Calculated properties

Sc5SiSe5 [Cm, No. 8] was studied in r2SCAN, where its calculated band gap equals 0.00 eV.
Within G0W0 with spin-orbit coupling, ordered Ba0.8Sr0.2HfO3 [R-3m, No. 166] is found to have a calculated band gap of 5.72 eV.
LaAs2 [P2_1/c, No. 14] was studied in HSE06, where its calculated band gap equals 0.40 eV.
CsTbSe4 [P4/nbm, No. 125] was studied in HSE06 (remark: 4f levels left out), where its calculated band gap equals 1.27 eV.
Within HSEsol, Ga4SnSb2Te [I-42m, No. 121] is found to have a calculated band gap of 0.81 eV.
Within HSE06, ordered Sr0.5Ca0.5Cl2 [I4_1/a, No. 88] is found to have a calculated band gap of 6.53 eV.
Within r2SCAN, Ca2SnGe2 [P4/mbm] is found to have a calculated band gap of 0.00 eV.
Within DD-RSH-CAM with spin-orbit coupling, ordered CdTe0.8S0.2 [P3m1, No. 156] is found to have a calculated band gap of 1.20 eV.
Within HSE06, Bi24V2O41 [P222, No. 16] is found to have a calculated band gap of 2.80 eV.
BaZnO2 [P3_121, No. 152] was studied in r²SCAN0, where its calculated band gap equals 5.00 eV.
Measurements on SrMg3SiN4 (I41/a) find a band gap of 3.9 eV. Within r²SCANh, SrMg3SiN4 [I4_1/a, No. 88] is found to have a calculated band gap of 3.87 eV.
ScNb2O6 [P42/mnm] was studied in r²SCAN0, where its calculated band gap equals 2.23 eV.
Within HSE06+D3, As2SO6 [P2_12_12, No. 18] is found to have a calculated band gap of 5.86 eV.
Within r²SCAN+D4, ScAsS3 [P2_1/m, No. 11] is found to have a calculated band gap of 0.96 eV.
Within HSE06, Ag6HgBr8 [Fm-3m, No. 225] is found to have a calculated band gap of 1.96 eV.
Within r²SCAN+D4, Lu2SiI2 [R-3m] is found to have a calculated band gap of 0.23 eV.
LiMoS2 [P-1] was studied in HSE06, where its calculated band gap equals 1.62 eV.
CaNb2O4 [Pbcn, No. 60] was studied in HSE06, where its calculated band gap equals 2.20 eV.
Within r2SCAN, zinc blende BSb is found to have a calculated band gap of 0.86 eV.
Within HSE06, Ir2S3 [Pbcn, No. 60] is found to have a calculated band gap of 1.79 eV.
Within HSE06+D3, Sb2OTe2 [P4/nmm, No. 129] is found to have a calculated band gap of 0.00 eV.
Measurements on LaOI (P4/nmm) find a band gap of 4.82 eV (powder, diffuse reflectance). LaOI [P4/nmm, No. 129] was studied in rev-vdW-DF2, where its calculated band gap equals 3.18 eV.
Within G0W0 with spin-orbit coupling, Ca3Bi2Te6 [R-3m, No. 166] is found to have a calculated band gap of 0.79 eV.
CdGaAsS [R3m, No. 160] was studied in DD-RSH-CAM with spin-orbit coupling, where its calculated band gap equals 1.53 eV.